DFT results

compound	space group	functional	lowest Ce³⁺ 4f–5d absorption energy [eV]	emission energy Eem of the 5d → 4f transition of Ce³⁺ [eV]
elpasolite LuLiCs2Cl6	-	PBEsol ΔSCF, scaled to measurement	3.60	3.48
HfCaNa2O4	C2/m	PBEsol ΔSCF, scaled to measurement	2.56	2.30